DFT results

r2SCAN+SOC gives V substituting for Nb (next to 13 Nb and 1 Pd) in Nb2Pd (P4/nmm) (1 in 16) a near-Fermi-level density of states (DOS, window half-width ≈ 0.4 eV) of 0.798 states/eV per atom.
N12 predicts that S substituting for Te (site 5 of 7) in HfZr3SeTe7 (Pm) (1 in 14) has a near-Fermi-level density of states (DOS, window half-width ≈ 0.4 eV) of 0.282 states/eV per atom.
DFT (PBEsol) gives Zr substituting for Hf (18-fold site) in Hf2Fe12P7 (P-6) (1 in 4) a near-Fermi-level density of states (DOS, window half-width ≈ 0.4 eV) of 0.792 states/eV per atom, a spin polarization near the Fermi level of 5.46 %, a net magnetic moment of the simulation cell (spin only) of 1.636 μB and a maximum spin magnetic moment on a single atom of 0.613 μB.
DFT (PBEsol) gives neutral V<sub>In</sub> (10-fold site) in intermetallic CaPd<sub>2</sub>In<sub>7</sub> (I4/mmm) (calculated in a cell of 30 atoms) a near-Fermi-level density of states (DOS, window half-width ≈ 0.4 eV) of 0.430 states/eV per atom.
hybrid DFT (HSE06) predicts that neutral V<sub>Cu</sub> (site 4 of 6) in intermetallic Cu<sub>11</sub>Ga<sub>3</sub> (Pm) (calculated in a cell of 28 atoms) has a near-Fermi-level density of states (DOS, window half-width ≈ 0.4 eV) of 0.244 states/eV per atom.
hybrid DFT (HSE06) predicts that Y8Te (P-62m) has a near-Fermi-level density of states (DOS, window half-width ≈ 0.4 eV) of 0.849 states/eV per atom.
rVV10 predicts that alpha-cobalt (P6<sub>3</sub>/mmc) has a near-Fermi-level density of states (DOS, window half-width ≈ 0.4 eV) of 1.065 states/eV per atom, a spin polarization near the Fermi level of -37.28 % and a maximum spin magnetic moment on a single atom of 1.554 μB. Measurements on it find an ordered moment of 1.71 μB (powder, for Co).
hybrid DFT (HSE06) predicts that intermetallic SrMg<sub>2</sub>Rh (R3m) has a near-Fermi-level density of states (DOS, window half-width ≈ 0.4 eV) of 0.392 states/eV per atom.